First-principles data

At the DFT (PBEsol) level, CeO2 (space group P42/mnm) shows a cell volume per atom of 15.5 Å^3/atom. In experiments on CeO2 (Fm-3m), the volume is 13.19 Å³/atom (295 K, diffraction).